{"compound": "Zr2Cd2P3Cl3", "space_group": "C2/m", "system": "+3% uniaxial deformation along [001]", "method": "PET-OMAD-S+D3(BJ) (machine-learned potential)", "V/N [Å3/atom]": 21.1}
{"compound": "RuMnAs", "space_group": "P-62m", "system": "pressure: 6 GPa", "lab value": "RuMnAs (P-62m) at ambient pressure: volume = 14.76 Å³/atom (diffraction)", "method": "PBEsol", "V/N [Å3/atom]": 13.8}
{"compound": "Cu6NiPt", "space_group": "P4/mmm", "system": "biaxially strained by +3% in the (001) plane", "method": "EAM (force field)", "V/N [Å3/atom]": 11.9}
{"compound": "CsRbPb2Cl6", "space_group": "P4/mmm", "method": "PET-OMat-S+D3(BJ) (machine-learned potential)", "V/N [Å3/atom]": 36.1}
{"compound": "HfCo2Si2", "space_group": "I4/mmm", "method": "MACE-MPA-0 (machine-learned potential)", "V/N [Å3/atom]": 13.5}
{"compound": "ordered Sn0.3125Ge0.6875", "space_group": "P3m1", "method": "PBEsol", "V/N [Å3/atom]": 26.4}
{"compound": "In3Se2S", "space_group": "Cm", "method": "PBE+D3(BJ)", "V/N [Å3/atom]": 28.3}
{"compound": "AlCuCo", "space_group": "I4mm", "method": "PBEsol", "V/N [Å3/atom]": 11.5}
{"compound": "TiZr2HfO8", "space_group": "I-4", "method": "MACE-MPA-0+D3(BJ) (machine-learned potential)", "V/N [Å3/atom]": 11.2}
{"compound": "ordered Zr0.75Ti0.25O2", "space_group": "I-42m", "system": "biaxially strained by +2% in the (001) plane", "method": "PET-OMat-S (machine-learned potential)", "V/N [Å3/atom]": 11.6}
{"compound": "Ba3ZrSn2O9", "space_group": "P4/mmm", "system": "-1.2% biaxial strain in the (001) plane", "method": "PBE", "V/N [Å3/atom]": 14.5}
{"compound": "Li2CuGe", "space_group": "F-43m", "method": "LAK", "V/N [Å3/atom]": 13.3}